- Ti2InC in P63/mmc: PBEsol lattice constant a 3.107 Å, lattice constant c 14.03 Å; vs expt.: a = 3.134, c = 14.077 Å (polycrystal, X-ray diffraction)
- AuPdSn2 in #164: PBE lattice constant a 4.227 Å, lattice constant c 5.705 Å, density 10.17 g/cm³, mean distance to the nearest neighbour 2.801 Å, shortest distance between two atoms 2.784 Å
- A15 Nb3Sn in #223, substitutional antimony on the tin site, Sb doping level: 25%: PBE lattice constant a 5.310 Å, mean distance from the doped site to its 12 nearest neighbours 2.954 Å, change in volume per atom -0.338 %
- MgO2Zn in #156: PBEsol lattice constant a 3.268 Å, lattice constant c 5.127 Å, density 4.260 g/cm³, mean distance to the nearest neighbour 1.973 Å, mean distance from Mg to its 4 nearest neighbours 1.973 Å